Computed values

[DFT-PBE] NbCoB (space group P-62m, no. 189) (remark: doubtful): lattice constant a = 5.876 Å, lattice constant c = 3.305 Å; vs expt.: a = 5.953, c = 3.248 Å (powder, X-ray diffraction)
[DFT-PBE] beta-zinc pyrovanadate (space group C2/m, no. 12): lattice constant a = 7.057 Å, lattice constant b = 8.468 Å, lattice constant c = 5.082 Å, density = 3.986 g/cm³, mean distance to the nearest neighbour = 1.770 Å, β of the conventional cell = 109.0 °
[DFT-PBE] ordered Sc₀.₅Al₀.₅N (space group P4/mmm, no. 123): lattice constant a = 3.061 Å, lattice constant c = 4.348 Å, density = 4.075 g/cm³, mean distance to the nearest neighbour = 2.164 Å, shortest distance from Al to its first shell of neighbours = 2.164 Å, longest distance from Al to its first shell of neighbours = 2.174 Å
[DFT-PBEsol] SiGe₂N₄ (space group P2₁/m, no. 11), 4 GPa: lattice constant a = 7.823 Å, lattice constant b = 3.005 Å, lattice constant c = 7.856 Å, density = 4.739 g/cm³, mean distance to the nearest neighbour = 1.767 Å, shortest distance from N to its first shell of neighbours = 1.721 Å
[DFT-PBE] orthorhombic barium metatitanate, +1% biaxial strain parallel to (001): lattice constant a = 4.022 Å, lattice constant b = 5.866 Å, lattice constant c = 5.832 Å, density = 5.629 g/cm³, mean distance to the nearest neighbour = 2.070 Å, shortest distance from O to its first shell of neighbours = 1.848 Å; vs expt.: BaTiO3 (Amm2): a = 3.99, b = 5.669, c = 5.682 Å (diffraction, on the paper's own axes); unstrained BaTiO3 (P4mm): density 6 g/cm³ (300 K)
[DFT-r2SCAN] CuScSiO₄ (space group I2₁2₁2₁, no. 24), 3 GPa: lattice constant a = 6.086 Å, lattice constant b = 6.743 Å, lattice constant c = 7.652 Å, density = 4.243 g/cm³, mean distance to the nearest neighbour = 1.741 Å, mean distance from the Sc site to its 4 nearest neighbours = 2.052 Å
[DFT-PBE] Ni₂Ge (dinickel germanide) (space group Pnma, no. 62), -1% biaxial strain parallel to (100): lattice constant a = 5.235 Å, lattice constant b = 3.798 Å, lattice constant c = 7.214 Å, density = 8.800 g/cm³, mean distance to the nearest neighbour = 2.382 Å, shortest distance from Ni to its first shell of neighbours = 2.361 Å
[DFT-PBE] CuCo2AlO4 (space group C2/m), -2% biaxial strain in the (001) plane: lattice constant a = 11.38 Å, lattice constant b = 2.823 Å, lattice constant c = 5.053 Å, density = 5.614 g/cm³, mean distance to the nearest neighbour = 1.868 Å, shortest distance from Al to its first shell of neighbours = 1.843 Å
[DFT-PBEsol] ZrO2 (space group Pca21), +1.2% uniaxial strain along [001]: lattice constant a = 5.245 Å, lattice constant b = 5.038 Å, lattice constant c = 5.134 Å, density = 6.032 g/cm³, mean distance to the nearest neighbour = 2.069 Å, shortest distance from O to its first shell of neighbours = 2.037 Å; vs expt.: ZrO2 (Pca21): a = 5.26, b = 5.068, c = 5.077 Å (diffraction, on the paper's own axes); unstrained ZrO2 (monoclinic, P21/c): density 5.89 g/cm³ (298 K)
[DFT-PBE] Li₂IrOsO₆ (space group R-3, no. 148), -3% biaxial strain parallel to (0001): lattice constant a = 4.974 Å, lattice constant c = 13.68 Å, density = 8.369 g/cm³, mean distance to the nearest neighbour = 1.891 Å, shortest distance from Os to its first shell of neighbours = 1.928 Å, longest distance from Os to its first shell of neighbours = 1.928 Å
[DFT-PBEsol] TiNi₂Al (space group Fm-3m, no. 225): lattice constant a = 5.826 Å, density = 6.458 g/cm³, mean distance to the nearest neighbour = 2.523 Å; vs expt.: a = 5.87 Å (Cu2AlMn type (L21)), density 6.38 g/cm³ (DO3)
[DFT-PBE] beta-brass (CuZn) (space group Pm-3m, no. 221): lattice constant a = 2.967 Å, density = 8.199 g/cm³, mean distance to the nearest neighbour = 2.569 Å; vs expt.: a = 2.94 Å (β', B2, phase below 450 °C), density 8.32 g/cm³ (zhanghengite, calculated from X-ray cell)
[rev-vdW-DF2] GeO (space group Cmc21), at 1 GPa: lattice constant a = 4.472 Å, lattice constant b = 4.731 Å, lattice constant c = 10.98 Å, density = 5.066 g/cm³, mean distance to the nearest neighbour = 1.956 Å, shortest distance from O to its first shell of neighbours = 1.956 Å
[DFT-r2SCAN] La2ScAlO6 (space group I4/m), +3% biaxial strain in the (001) plane: lattice constant a = 5.690 Å, lattice constant c = 7.744 Å, density = 5.905 g/cm³, mean distance to the nearest neighbour = 2.048 Å, shortest distance from La to its first shell of neighbours = 2.491 Å, longest distance from La to its first shell of neighbours = 2.846 Å
[DFT-PBE] half-Heusler HfNiSn (space group F-43m), -4.5% uniaxial strain along [111]: lattice constant a = 6.077 Å, density = 10.56 g/cm³, mean distance to the nearest neighbour = 2.551 Å, shortest distance from Ni to its first shell of neighbours = 2.544 Å, longest distance from Ni to its first shell of neighbours = 2.660 Å, mean transverse strain = 1.259 %; vs expt.: unstrained HfNiSn (AgAsMg type, F-43m): density 10.5 g/cm³ (powder, X-ray density); unstrained HfNiSn (F-43m): a = 6.084 Å (diffraction)
[DFT-PBEsol] AgLiCuS₂ (space group I-4m2, no. 119): lattice constant a = 3.639 Å, lattice constant c = 11.77 Å, density = 5.169 g/cm³, mean distance to the nearest neighbour = 2.440 Å, shortest distance from Li to its first shell of neighbours = 2.302 Å, longest distance from Li to its first shell of neighbours = 2.573 Å